monoclinic ZrSe$_{3}$ (zirconium triselenide) (P2$_{1}$/m) by G0W0 with spin-orbit coupling => calculated band gap E$_{g}$ 1.22 eV; vs lab value: optical gap = 1.25 eV (ZrSe3 type)
orthorhombic K$_{2}$TeS$_{3}$ (potassium thiotellurite) (Pnma), (011) slab by HSE06, as a correction to r²SCAN+rVV10 (remark: about 1.2 eV less on a face of like energy) => ionization energy of the lowest-energy surface (HSE06) 5.79 eV, depth of the HSE06 conduction band minimum below the vacuum level 2.74 eV
orthorhombic NbPSe (010) surface (Immm) by the study of adsorption in HSE06+D4 (starting from r²SCAN's structures) => ΔE$_{ads}$ of H (HSE06-D4) -0.43 eV
trigonal Zr$_{2}$CH (P3m1) by DFT-r2SCAN => max. atomic moment 0.11 Bohr magnetons, magnetisation μ$_{0M}$ 0.14 T, modulus of the electron spin polarization P(E$_{F}$) 66 %
TmRhSb (Pnma) by DFT-r2SCAN => ΔH$_{f}$ -1.10 eV/atom
tetragonal In$_{2}$S$_{3}$ (indium sulfide) (I4$_{1}$/amd), Pb replacing S (Pb$_{\mathrm{S}}$) by a hydrogen-like model (on r²SCAN's band mass) (remark: a hydrogen-like estimate) => defect donor level below the conduction band edge 0.02 eV
monoclinic Sc$_{8}$C$_{5}$ (11$\bar{1}$) surface (C2/m) by r²SCAN+rVV10 => surface energy γ 1.47 J m-2
orthorhombic LaSnO (130) surface (Cmcm) by DFT-r2SCAN => surface energy γ 0.53 J m-2
half-Heusler lithium zinc phosphide by r²SCANh => magnetic moment per atom 0.00 Bohr magnetons per atom
monoclinic Na$_{2}$Ni$_{2}$B$_{12}$O$_{21}$ (C2/c) by DFT-r2SCAN => average volume per atom 9.8 A^3/atom; vs lab value: volume = 9.78 Å³/atom (diffraction)
Sr3Pd2P3 (Cmcm), (010) surface by DFT-r2SCAN => surface energy γ 0.71 J m-2
tetragonal Sc$_{5}$Te$_{4}$ (I4/m), treated as non-magnetic by r²SCAN+rVV10 => average volume per atom 26.9 A^3/atom
tetragonal Cs$_{2}$CaF$_{4}$ (I4/mmm) by TDDFT on the F centre (PBE0, in an embedded cluster) => mean F-band absorption energy E$_{abs}$ from time-dependent DFT 2.75 eV, F-centre excitation energy (lowest band component, TD-DFT) 2.569 eV, F-centre absorption band splitting by time-dependent density functional theory 0.55 eV
rhombohedral MgZnSeS (R3m) by DFT-HSE06 => magnetic moment per atom 0.00 Bohr magnetons per atom
Ag1 N1 Sc3 (Pm-3m) by DFT-r2SCAN => minimum anti-site pair energy 3.55 eV
rhombohedral BaNi$_{12}$B$_{6}$ (R$\bar{3}$m) by DFT-r2SCAN => magnetic moment per atom 0.00 Bohr magnetons per atom
monoclinic Cs$_{8}$Cd$_{7}$In$_{8}$ReF$_{48}$ (Cm) by DFT-r2SCAN => calculated band gap E$_{g}$ 0.00 eV
trigonal K$_{3}$V$_{3}$O$_{8}$ (P$\bar{3}$m1) by r²SCAN+U+rVV10 => G-modulus 38 GPa, Young's modulus of elasticity 96 GPa
Bi2GeSe4 (R3m) by vdW-DF-cx => ΔH$_{f}$ -0.32 eV/atom
D022 NbAl3 (I4/mmm) by DFT-r2SCAN => minimum anti-site pair energy 4.22 eV
cubic Sc$_{4}$C$_{3}$ (I$\bar{4}$3d), Cu interstitial (Cu$_{\mathrm{i}}$) by DFT-r2SCAN => partial atomic volume of a single added Cu atom 21.7 Å3, change in total magnetization of the cell upon insertion of one Cu atom 0.98 Bohr magnetons
hexagonal MgRh$_{6}$SiAs$_{3}$ (P$\bar{6}$m2) by DFT-r2SCAN => calculated density 9.11 g/cm3, energy above the lowest-energy combination of other phases -10 meV atom⁻¹, cohesive energy (E$_{coh}$) 5.01 eV/atom, DOS at E$_{F}$ 0.43 per eV per atom
triclinic CaBi$_{6}$V$_{4}$O$_{20}$ (010) surface (P$\bar{1}$) by r²SCAN+U (remark: with the H2O split) => cation-site H$_{2}$O adsorption energy -1.11 eV, cation-site adsorption energy of H$_{2}$O relative to that of NH$_{3}$ -0.11 eV
tetragonal Ti$_{4}$TaN$_{4}$ (I4/m) by DFT-r2SCAN => G-modulus 161 GPa, Young's modulus of elasticity 402 GPa
monoclinic IrSn$_{3}$S (C2/c) by r²SCAN+rVV10 => calculated density 8.17 g/cm3, energy above the lowest-energy combination of other phases 22 meV atom⁻¹, cohesive energy (E$_{coh}$) 4.54 eV/atom
trigonal ZrCo$_{3}$Ga$_{2}$ (P$\bar{3}$m1) by DFT-r2SCAN => G-modulus 81 GPa, Young's modulus of elasticity 206 GPa
monoclinic Ca$_{2}$BiMnO$_{6}$ (P2$_{1}$/c) by DFT-r2SCAN => max. atomic moment 2.66 Bohr magnetons, E(lowest non-FM order) − E(FM) -18 meV per magnetic atom
zinc-blende GeSi by TASK => calculated TASK band gap indirectness (E$_{dir}$ − E$_{g}$) 1.69 eV
Zr2AlGe (P21/m) by DFT-r2SCAN => magnetic moment per atom 0.00 Bohr magnetons per atom
tetragonal Ag$_{4}$AuZn$_{4}$ (I4/mmm) by DFT-r2SCAN => G-modulus 22 GPa, Young's modulus of elasticity 61 GPa
hexagonal AlTe (aluminum monotelluride) (P6$_{3}$/mmc) by r²SCAN+rVV10 => calculated density 4.09 g/cm3, energy above the lowest-energy combination of other phases 2 meV atom⁻¹, cohesive energy (E$_{coh}$) 3.56 eV/atom
orthorhombic Zn$_{2}$SnSiN$_{4}$ (Pmn2$_{1}$), Ti replacing Sn (Ti$_{\mathrm{Sn}}$) by the study of a defect (r²SCAN, against HSE06's band edges) => defect formation enthalpy at mid-gap E$_{F}$ under the growth conditions most favourable to the defect 0.27 eV